Computed values

| Formula | Space group | System | Functional | Result | lab value |
|---|---|---|---|---|---|
| tetragonal UAsSb | P4/nmm | Sc_{U}, 1-in-8 replacement | DFT (PBEsol) | a 4.077 Å; unit-cell parameter c 8.170 Å; average distance from the impurity site to the 9 nearest atoms 3.029 Å; relative change in mean atomic volume -0.643 % | - |
| orthorhombic TeSeO₄ | Pmc2₁ | - | rev-vdW-DF2 | volume 15 Å3/atom | TeSeO4 (P1): volume = 15.14 Å³/atom (diffraction) |
| baddeleyite-type TiO₂ (010) surface | - | t_film = 9.7 Å | DFT (PBEsol) | specific surface energy 2.2 J/m2 | TiO2 (rutile, P42/mnm): mean surface energy = 2.2 J/m² (anhydrous surface) |
| imiterite Ag₂HgS₂ (010) surface | - | t_film = 7.9 Å | DFT (PBEsol) | calculated minimum direct band gap 0.492 eV | - |